DFT (PBEsol) run on B2 MgAg (space group Pm-3m) finished: phonon-limited resistivity at 300 K = 3.8 μΩ cm; vs observed: resistivity = 4.873 μΩ cm
DFT (PBEsol) run on HfWAlC (space group P6̄m2) finished: phonon-limited resistivity at 300 K = 61.2 μΩ cm
DFT (PBEsol) run on Rb (space group Fm3̄m) finished: phonon-limited resistivity at 300 K = 11.4 μΩ cm; vs observed: Rb (Im-3m): resistivity = 12.8 μΩ cm (polycrystal, 293 K, handbook value)
DFT (PBEsol) run on α-Zr finished: phonon-limited resistivity at 300 K = 49.9 μΩ cm; vs observed: resistivity = 40 μΩ cm (hexagonal, 273 K)
r2SCAN meta-GGA run on NiSi2 (space group Fm-3m), at 20 GPa finished: phonon-limited resistivity at 300 K = 10.7 μΩ cm; vs observed: NiSi2 (Fm-3m) at ambient pressure: resistivity = 50 μΩ cm (approximate value, silicide formed at 750 C)
DFT (PBEsol) run on hexagonal TaB₂ (remark: doubtful) finished: phonon-limited resistivity at 300 K = 9.5 μΩ cm; vs observed: resistivity = 14 μΩ cm (298 K, probably sintered sample)
r2SCAN meta-GGA run on B2 RhAl (space group Pm3̄m) finished: phonon-limited resistivity at 300 K = 4.2 μΩ cm
r2SCAN meta-GGA run on Sc₂Al (space group P6₃/mmc) finished: phonon-limited resistivity at 300 K = 70.2 μΩ cm
DFT (PBEsol) run on TiN finished: phonon-limited resistivity at 300 K = 14.2 μΩ cm; vs observed: resistivity = 22 μΩ cm (298 K)
DFT (PBEsol) run on hcp Sc, -3% [0001] uniaxial strain finished: phonon-limited resistivity at 300 K = 35.5 μΩ cm; vs observed: unstrained Sc (hcp, P63/mmc): resistivity = 61 μΩ cm
DFT (PBEsol) run on Nb₂VCN₂ (space group P6̄m2) finished: phonon-limited resistivity at 300 K = 16.4 μΩ cm
DFT (PBEsol) run on NbMo₃ (space group P4/mmm) finished: phonon-limited resistivity at 300 K = 4.5 μΩ cm
DFT (PBEsol) run on Ru2GeHf (space group P4/mmm) finished: phonon-limited resistivity at 300 K = 26.5 μΩ cm
r2SCAN meta-GGA run on delta′-LiAl₃ finished: phonon-limited resistivity at 300 K = 4.7 μΩ cm
DFT (PBEsol) run on TaVN (space group P3m1) finished: phonon-limited resistivity at 300 K = 14.6 μΩ cm
DFT (PBEsol) run on Pd, at p = 20 GPa finished: phonon-limited resistivity at 300 K = 5.9 μΩ cm; vs observed: Pd (Fm-3m) at ambient pressure: resistivity = 10.8 μΩ cm (293 K)
DFT (PBEsol) run on hcp Ba (space group P63/mmc) (remark: doubtful) finished: phonon-limited resistivity at 300 K = 64.4 μΩ cm; vs observed: Ba (bcc, Im-3m): resistivity = 34 μΩ cm (300 K)
DFT (PBEsol) run on Ti3Ta3Al2 (space group R32) (remark: doubtful) finished: phonon-limited resistivity at 300 K = 133.5 μΩ cm
DFT (PBEsol) run on Ir₃Cu (space group P6̄m2) finished: phonon-limited resistivity at 300 K = 14.5 μΩ cm
DFT (PBEsol) run on TiTaAl₂ (space group I4/mmm) finished: phonon-limited resistivity at 300 K = 18.8 μΩ cm
DFT (PBEsol) run on Hf₂Ge (space group I4/mcm), +0.75% (001) biaxial strain finished: phonon-limited resistivity at 300 K = 24.1 μΩ cm; vs observed: unstrained Hf2Ge (I4/mcm): resistivity = 40 μΩ cm (polycrystal, 293 K, four-probe)
DFT (PBEsol) run on NbTiMo₂ (space group Cmmm), with the lattice vectors of NbWMo₂ finished: phonon-limited resistivity at 300 K = 16.3 μΩ cm
DFT (PBEsol) run on B2 GaRu (space group Pm-3m) finished: phonon-limited resistivity at 300 K = 11.2 μΩ cm
r2SCAN meta-GGA run on B2 YZn, +2% (001) biaxial strain finished: phonon-limited resistivity at 300 K = 41.5 μΩ cm; vs observed: unstrained YZn (β' (ordered beta-brass type), Pm-3m): resistivity = 30 μΩ cm (single crystal, 298 K, approximate value)